At the DFT (PBE) level, the (100) surface of HfO2 in P42/nmc (5.4 Å film) shows a VBM depth below vacuum of 4.58 eV.
At the r²SCAN+D3(BJ) level, a 2D sheet of MgAl$_2$H$_8$ (magnesium aluminum hydride) in No. 164 (1 layer) shows a VBM depth below vacuum of 8.19 eV.
According to HSE06@PBE, the (11-20) surface of CdZnTe2 in R3m (6.6 Å film) has a VBM depth below vacuum of 5.67 eV.
According to r2SCAN meta-GGA, the ordered HgSe$_{0.5}$Te$_{0.5}$ (11$\bar{2}$0) surface in No. 160 (9.1 Å film) has a VBM depth below vacuum of 5.31 eV.
According to DFT-LDA, a 2D sheet of ordered Hf$_{0.5}$Zr$_{0.5}$S$_2$ in No. 12 (4 layers) has a VBM depth below vacuum of 6.49 eV.
According to HSE06 hybrid DFT, the Al$_2$NP (11$\bar{2}$0) surface in No. 160 (8.6 Å film) has a VBM depth below vacuum of 5.44 eV.
At the DFT (PBEsol) level, the (100) surface of Al2GaAs3 in I-4m2 (8.0 Å film) shows a VBM depth below vacuum of 5.26 eV.
According to HSE06 hybrid DFT, the Sr$_2$NF (11$\bar{2}$0) surface in No. 166 (7.6 Å film) has a VBM depth below vacuum of 2.77 eV.
According to RPBE+D3, the (11$\bar{2}$0) surface of In$_2$GaSb$_3$ (indium gallium antimonide) in No. 156 (6.8 Å film) has a VBM depth below vacuum of 4.35 eV.
At the PBEsol+SOC level, a 2D sheet of GeHfO$_3$ shows a VBM depth below vacuum of 5.79 eV.
At the r²SCAN+rVV10 level, a sheet of GeSb2SeTe3 in R3m (1 layer) (remark: doubtful) shows a VBM depth below vacuum of 5.22 eV.
At the DFT (PBEsol) level, a thin film exposing the (0001) face of MgTiO$_3$ (magnesium titanium oxide) (about 9 Å thick) shows a VBM depth below vacuum of 6.00 eV.
When GeS (orthorhombic (GeS-type, Pnma)) is measured, the ionisation energy is 5.7 eV (photoemission). According to DFT (PBEsol), the GeS (11$\bar{2}$0) surface in No. 160 (16.9 Å film) has a VBM depth below vacuum of 4.65 eV.
According to PBE+D3(BJ), the BaCdSbF (100) surface in No. 129 (7.0 Å film) has a VBM depth below vacuum of 3.20 eV.
At the PBE+D3(BJ) level, a 2D sheet of BiBr$_3$ (bismuth bromide) in No. 12 (1 layer) shows a VBM depth below vacuum of 7.17 eV.
According to DFT-LDA, a thin film exposing the (110) face of HgS (mercury sulfide) (about 10 Å thick, with Te for the outermost S) has a VBM depth below vacuum of 4.82 eV.
According to HSE06@PBE, the (010) surface of InGaAlAs$_3$ (indium gallium aluminum arsenide) in No. 44 (8.2 Å film) has a VBM depth below vacuum of 5.38 eV.
At the HSE06@PBE level, a thin film exposing the (110) face of BP (about 10 Å thick) shows a VBM depth below vacuum of 6.02 eV.
According to RPBE, the ordered Sn$_{0.25}$Si$_{0.75}$ (100) surface in No. 51 (5.9 Å film, hydrogen-capped) has a VBM depth below vacuum of 4.73 eV.
At the HSE06 hybrid DFT level, a 2D sheet of ordered W$_{0.5}$Mo$_{0.5}$S$_{0.5}$Te$_{1.5}$ in No. 12 (1 layer) (remark: doubtful) shows a VBM depth below vacuum of 4.96 eV.
According to optB88-vdW, a neutral Al antisite on the Ga site in a sheet of ordered Ga$_{0.5}$Al$_{0.5}$Te (under -0.8% of biaxial strain in its plane, 36-atom cell) (remark: doubtful) has a VBM depth below vacuum of 5.51 eV.
At the PBE0@PBE level, a 2D sheet of ordered Hf$_{0.75}$Zr$_{0.25}$SSe in No. 156 (2 layers) (remark: doubtful) shows a VBM depth below vacuum of 6.50 eV.
According to DFT-LDA, a thin film exposing the (0001) face of Ge$_3$N$_4$ (about 8 Å thick, with Sb for the outermost N) has a VBM depth below vacuum of 5.36 eV.
At the DFT-LDA level, the (11-20) surface of PbSnSSe in R3m (6.4 Å film) shows a VBM depth below vacuum of 4.60 eV.